{"formula": "NiZnP2", "sg": "P-3m1", "case": "(10-10) surface, no spin", "xc": "DFT-r2SCAN", "surface energy σ [J m-2]": 0.45}
{"formula": "SiB2CS2", "sg": "R-3m", "xc": "diffusion Monte Carlo on cohesion (with LDA's fixed nodes, against r2SCAN+rVV10)", "diffusion Monte Carlo correction to the cohesive energy [eV per atom]": -0.15}
{"formula": "GaTi3O6", "sg": "Pmma, No. 51", "xc": "r2SCAN+U", "mean atomic volume [Å3/atom]": 11.4}
{"formula": "ThGaSi", "sg": "Imma", "xc": "DFT-r2SCAN", "bulk elastic modulus [GPa]": 104}
{"formula": "Rb2Sr2Au3Bi", "sg": "R-3m", "xc": "r2SCAN+rVV10", "bulk elastic modulus [GPa]": 31}
{"formula": "FeAsTe", "sg": "Pbca, No. 61", "xc": "DFT-r2SCAN", "shear modulus [GPa]": 100, "tensile modulus [GPa]": 234}
{"formula": "Li2Zn3P2H2", "sg": "P3m1, No. 156", "xc": "DFT-r2SCAN", "D_calc [g/cm3]": 2.92, "energy above the convex hull of competing phases [meV/atom]": 35, "cohesive energy Ec [eV per atom]": 2.51, "density of states at the Fermi energy [per eV per atom]": 0.06}
{"formula": "Mn2CoAl3", "sg": "C2/m, No. 12", "xc": "DFT-r2SCAN", "mean atomic volume [Å3/atom]": 13.0}
{"formula": "Co3Cd3In4", "sg": "R-3m, No. 166", "xc": "DFT-r2SCAN", "formation energy [eV per atom]": 0.20}
{"formula": "Sc2Fe2CoRu", "sg": "C2/m, No. 12", "xc": "DFT-r2SCAN", "D_calc [g/cm3]": 6.66, "energy above the convex hull of competing phases [meV/atom]": 41, "cohesive energy Ec [eV per atom]": 5.05, "density of states at the Fermi energy [per eV per atom]": 0.46}
{"formula": "Ca3Rh4Sn13", "sg": "Pm-3n", "case": "(110) surface", "xc": "DFT-r2SCAN", "work function Φ [eV]": 4.23}
{"formula": "Cu2ZrO5", "sg": "P21/m, No. 11", "xc": "DFT-r2SCAN", "D_calc [g/cm3]": 5.26, "energy above the convex hull of competing phases [meV/atom]": 197, "cohesive energy Ec [eV per atom]": 5.06}
{"formula": "Sr3Tc4O12", "sg": "R-3m", "case": "double counting: following, bands: r2scan, kelvin: 600", "xc": "r2SCAN+DMFT at 600 K", "spectral weight on magnetic ions normalised to the total at the poorer edge of the DMFT energy gap, assigned 0 if there is no gap or a broad band sets it [%]": 0.00}
{"formula": "Ca4VO5", "sg": "C2/m, No. 12", "xc": "DFT-r2SCAN", "net magnetic moment μ [μB per atom]": 0.00}
{"formula": "Li2FeN2", "sg": "Ibam, No. 72", "xc": "DFT-PBEsol", "bulk elastic modulus [GPa]": 99}
{"formula": "SiTe3", "sg": "P21/c, No. 14", "xc": "r2SCAN+rVV10", "mean atomic volume [Å3/atom]": 34.7}
{"formula": "La3CuS5", "sg": "P63cm", "xc": "rev-vdW-DF2", "mean atomic volume [Å3/atom]": 22.6}
{"formula": "ZnFeOCl3", "sg": "Pmmn, No. 59", "xc": "r2SCAN+U+rVV10", "shear modulus [GPa]": 19, "tensile modulus [GPa]": 48}
{"formula": "CaFeIn", "sg": "P4mm, No. 99", "xc": "DFT-r2SCAN", "computed bandgap [eV]": 0.00}
{"formula": "Co2Fe6VO8(PO4)3", "sg": "P1, No. 1", "xc": "r2SCAN+U", "mean atomic volume [Å3/atom]": 11.3}
{"formula": "FeO2", "sg": "C2/m, No. 12", "xc": "r2SCAN+U+rVV10", "D_calc [g/cm3]": 4.82}
{"formula": "FeReF7", "sg": "Fmmm, No. 69", "xc": "r2SCAN+U+rVV10", "mean atomic volume [Å3/atom]": 14.1}
{"formula": "Nb5Si3", "sg": "I4/mcm", "case": "compare: mixture", "xc": "RPBE", "V0 (RPBE) [Å3/atom]": 16.47, "formation energy computed using the RPBE functional [eV per atom]": -0.673, "experimental value": "volume 16.03 Å³/atom (diffraction), formation enthalpy -0.5858 eV/atom"}
{"formula": "La3Th3PaO13", "sg": "R3m", "xc": "DFT-HSE06", "computed direct band gap [eV]": 4.38}
{"formula": "HoVO4", "sg": "P4/nbm", "xc": "DFT-HSE06", "remark": "4f levels left out", "computed direct band gap [eV]": 3.72, "experimental value": "HoVO4 (I41/amd): band gap 3.79 eV (optical absorption)"}
{"formula": "Be2AlPN4", "sg": "I-42m, No. 121", "xc": "AFQMC on the volume (with the RPA's size correction)", "AFQMC atomic volume [Å3/atom]": 8.42, "auxiliary-field quantum Monte Carlo correction to the volume [%]": 0.6, "bulk modulus from auxiliary-field quantum Monte Carlo [GPa]": 232}
{"formula": "BaSrAg2Bi2", "sg": "Pnnm, No. 58", "case": "(211) facet", "xc": "r2SCAN+rVV10", "work function Φ [eV]": 3.51}
{"formula": "NiPd3Cu2", "sg": "P-3m1, No. 164", "xc": "DFT-r2SCAN", "computed bandgap [eV]": 0.00}
{"formula": "hollandite TiO2", "xc": "DFT-r2SCAN", "mean atomic volume [Å3/atom]": 12.8, "experimental value": "TiO2 (P42/mnm): volume 10.41 Å³/atom (diffraction)"}
{"formula": "TiCr2GaC2", "sg": "P63/mmc, No. 194", "case": "no spin", "xc": "DFT-r2SCAN", "mean atomic volume [Å3/atom]": 10.7}
{"formula": "Mn2Fe2AlB4", "sg": "Immm, No. 71", "xc": "DFT-r2SCAN", "shear modulus [GPa]": 153, "tensile modulus [GPa]": 359}
{"formula": "TlRuO4", "sg": "Imma", "xc": "DFT-r2SCAN", "maximum magnetic moment on an individual atom [μB]": 1.41, "volume magnetization μ0M [T]": 0.00, "lowest energy among non-FM spin configurations, referenced to FM [meV per magnetic atom]": -56}